| crystal | symmetry | system | experiment | functional | remark | result |
|---|---|---|---|---|---|---|
| orthorhombic AgLiTe | Pnma, orthorhombic | - | - | DFT (PBEsol) | - | energy of formation -0.5 eV/atom |
| monoclinic Cu3AgIn | Cm, monoclinic | at 10 GPa | - | vdW-DF3-opt1 | - | density of states within about 0.2 eV of the Fermi level 0.270 states/eV per atom |
| RbZnP | P63/mmc | - | - | DFT-LDA | - | bulk modulus 45 GPa |
| orthorhombic TaW3 | Immm, orthorhombic | -2% biaxial strain in the (001) plane | - | r2SCAN+SOC | - | density of states within about 0.2 eV of the Fermi level 0.329 states/eV per atom; mean Fermi velocity 7.809 10⁵ m/s; energy relative to the unstrained cell 20.61 meV/atom; mean in-plane stress, positive in tension -10.36 GPa |
| tetragonal Sr2HfSe4 | I4/mmm, tetragonal | on the lattice of Ba2HfSe4 | - | MACE-MPA-0 (machine-learned potential) | - | lowest optical phonon at the zone centre (negative if imaginary) -41.29 cm⁻¹ |
| hexagonal La2SeSHF | P-6m2, hexagonal | 2 + 2 superlattice | - | r2SCAN meta-GGA | - | mean electronic relative permittivity 6.192; long-wavelength refractive index (mean over directions) 2.489; birefringence (extraordinary less ordinary index) -0.006 |
| Cu3Au-type PtNi3 | - | - | - | DFT (PBEsol) | - | lowest optical phonon at the zone centre (negative if imaginary) 159.7 cm⁻¹ |
| tetragonal Mn2FeZn | P4/mmm, tetragonal | - | - | PET-OMat-S (machine-learned potential) | doubtful: it relaxed to a cell whose proportions differ from the given one's by over 8% | volume 13 Å³/atom |
| tetragonal Au2Bi2O2SSe | P4mm, tetragonal | - | - | rVV10 | without LO-TO splitting | top optical phonon 394 cm-1 |
| TlGa2Al3As6 | P3m1 | - | - | PET-OMat-S (machine-learned potential) | - | lowest optical phonon at the zone centre (negative if imaginary) 21.91 cm⁻¹ |
| BeCu2SnTe4 | I-4 | -1.6% uniaxial strain along [100] | - | MACE-MPA-0 (machine-learned potential) | - | volume 28 Å³/atom |
| monoclinic TaAu | P2_1/m, monoclinic | on the lattice of VAu | - | HSE06 hybrid DFT | - | mean Fermi velocity 5.695 10⁵ m/s |
| stannite Cu2CdGeS4 | - | - | Cu2CdGeS4 (orthorhombic wurtzite-like, Pmn21): band gap 2.05 eV (quoted from earlier experiment) | HSE06 hybrid DFT | - | theoretical band gap 1.6 eV |
| rhombohedral NaYSeTe | R3m, rhombohedral | on the lattice of NaBiSeTe | - | HSE06 hybrid DFT | - | theoretical band gap 2.2 eV |
| tetragonal ordered HfTiAs0.5Sb0.5 | I4mm, tetragonal | - | - | HSE06 hybrid DFT | - | volume 19 Å³/atom |
| orthorhombic Ca2NiPtGa | Imm2, orthorhombic | at 3 GPa | - | r2SCAN meta-GGA | - | lattice constant a 4.097 Å; lattice constant b 8.753 Å; lattice constant c 5.407 Å; density 6.914 g/cm³; mean distance to the nearest neighbour 2.656 Å; shortest distance from Ca to its first shell of neighbours 2.965 Å |
| In3GaAlAs2Sb3 | Cm | - | - | r2SCAN+rVV10 | - | hole mass (harmonic mean over directions) 0.072 m_e; energy of mixing from Ga4AlAs2Sb3 and In4AlAs2Sb3 in the Cm structure 2.153 meV/atom |
| hexagonal La2PdCuGe2 | P-6m2, hexagonal | at 1.5 GPa | - | HSE06 hybrid DFT | - | lowest optical phonon at the zone centre (negative if imaginary) 28.25 cm⁻¹ |
| BaMoSbO6 | P312 | - | - | DFT (PBEsol) | - | elastic constant C33 84.51 GPa; elastic constant C44 27.14 GPa; Poisson's ratio (Hill average) 0.327; longitudinal speed of sound in a polycrystal 4.896 km/s; transverse speed of sound in a polycrystal 2.483 km/s; elastic Debye temperature 332.4 K |
| rhombohedral TiTa5C3 | R3, rhombohedral | - | - | HSE06 hybrid DFT | - | theoretical band gap 0.0 eV |
| monoclinic CoInSi | P2_1/m, monoclinic | +3% biaxial strain in the (010) plane | - | r2SCAN meta-GGA | - | longest distance from Si to its first shell of neighbours 2.527 Å; strain normal to the (010) plane -2.858 % |
| tetragonal La2Ga2AlAs5 | I-4m2, tetragonal | on the lattice of In2Ga2AlAs5 | - | HISS | - | theoretical band gap 0.8 eV |
| hexagonal Sc2PBi | P6_3/mmc, hexagonal | +0.5% biaxial strain in the (11-20) plane | - | DFT (PBEsol) | - | volume 22 Å³/atom |
| tetragonal NiPtAl2 | P4/mmm, tetragonal | - | - | optB88-vdW | - | theoretical band gap 0.0 eV |